Computed values

crystal; symmetry; case; method; remark; result; experimental value
Al1 Cu2 In1 O8 Sn2; C2/m; -; LDA; -; net magnetic moment 0.0 μB per atom; -
Ca4Al6O13; I-43m; -; PBE0@PBE; -; computed band gap 6.4 eV; -
Co1 O6 Sb2; P42/mnm; -; PBEsol; -; volume 11 Å³ per atom; volume 11.14 Å³/atom (diffraction)
TiTaNbC3; I4mm; neutral Ti vacancy, 30-atom cell, from the pure elements; PET-OMAD-S (machine-learned potential); -; formation energy 6.2 eV; -
spinel MgGa2O4; -; neutral V_Ga, vs. pure elements, 28 atoms/cell; PBE; -; formation energy 8.8 eV; -
4H-Ag; P63/mmc; -; PBEsol; doubtful; density of states within about 0.4 eV of the Fermi level 0.274 states/eV per atom; -
C1 Cu1 Mn3; R-3m; -; PET-OMat-S (machine-learned potential); -; volume 11 Å³ per atom; -
Fe7 Ni1; Cmmm; neutral V_Ni, 32-atom host supercell; PBEsol; -; "density of states within about 0.4 eV of the Fermi level 1.035 states/eV per atom; spin polarisation near the Fermi level -1.00 %; net spin moment of the cell 67.36 μB; largest spin moment on one atom 2.482 μB"; -
Ge1 Mg2 N4 Si1; Pc; -; LDA; -; mean electron effective mass 0.32 electron masses; -
Li2ReCl6; -; neutral Li vacancy in a sheet, 36-atom cell, from the pure elements; PET-OMat-S (machine-learned potential); -; formation energy 3.0 eV; -
Ca1 Cu1 P1; P63/mmc; -; r2SCAN; -; "lattice constant a 4.014 Å; lattice constant c 7.901 Å"; a = 4.056, c = 7.805 Å (powder XRD)
Heusler Ni2MnSn; Fm-3m; -; PBE; -; net magnetic moment 1.0 μB per atom; saturation moment per atom 1.012 μB (saturation magnetisation)
C1 Ge2 Si3; I-4m2; P_C, substituted fraction x = 1/5; SCAN; -; density of states within about 0.4 eV of the Fermi level 0.129 states/eV per atom; -
Ge1 N4 Si2; Pm; neutral V_Ge (site 1 of 2), 28-atom host supercell; PBE; doubtful: the moment doesn't fit the electron count, so bands are partly filled on this k-mesh; "net spin moment of the cell 2.195 μB; largest spin moment on one atom 0.542 μB"; -
rock-salt LuBi; Fm-3m; (001) surface, 12.3 Å film; r2SCAN; -; work function 3.9 eV; -
Ge2 Si1; C2/m; -; PBE; -; formation energy 0.0 eV per atom; -